According to PBEsol, fluorite-type LaH$_2$ (under uniaxial strain of +1.5% in the [001] direction) has a volume of 14.7 Å³ per atom. As measured, unstrained LaH2 (Fm-3m) has a volume of 15.17 Å³/atom (diffraction).

According to PET-MAD-S 1.6 (machine-learned potential), LaAgTa$_2$O$_7$ (I$\bar{4}$m2) (under uniaxial strain of +1% in the [110] direction) has a volume of 14.7 Å³ per atom.

According to LDA, Pb$_4$SnSe$_4$Te (R3m) (-1.5% biaxial strain parallel to (0001)) has a volume of 28.3 Å³ per atom.

According to optB88-vdW, TiWAs2 (Imm2) (-0.5% biaxial strain in the (010) plane) has a volume of 16.8 Å³ per atom.

According to WC, wurtzite AlSb (P6$_3$mc) has a volume of 29.6 Å³ per atom. As measured, AlSb (F-43m) has a volume of 28.86 Å³/atom (diffraction).

According to PET-MAD-S 1.6 (machine-learned potential), Hg$_2$SSe (P$\bar{4}$m2) (under uniaxial strain of -0.5% in the [001] direction) has a volume of 27.9 Å³ per atom.

At the PET-OMat-S (machine-learned potential) level, NiFe (Cm) (+2% biaxial strain parallel to (001)) shows a volume of 11.4 Å³ per atom. As measured, unstrained NiFe (P4/mmm) has a volume of 11.49 Å³/atom (diffraction).

At the r2SCAN level, BaCo$_2$AsPO$_8$ (R3) (remark: doubtful: the cell may not be fully relaxed) shows a volume of 12.5 Å³ per atom.

At the PET-OMat-S (machine-learned potential) level, PbSrTi$_2$O$_6$ (P4mm) (under uniaxial strain of -3% in the [110] direction) (remark: doubtful: it relaxed to a cell whose proportions differ from the given one's by over 8%) shows a volume of 13.4 Å³ per atom.

At the r2SCAN level, A-type La$_2$O$_3$ (-1.6% biaxial strain parallel to (0001)) shows a volume of 16.2 Å³ per atom. Experiment gives unstrained La2O3 (Ia-3) a volume of 18.62 Å³/atom (diffraction).

At the r2SCAN+SOC level, InAlNSb (P3m1) (under uniaxial strain of -2% in the [0001] direction) shows a volume of 21.4 Å³ per atom.

At the MACE-MPA-0 (machine-learned potential) level, tetragonal K$_2$SnCl$_6$ shows a volume of 30.4 Å³ per atom. Experimentally, it has a volume of 27.61 Å³/atom (diffraction).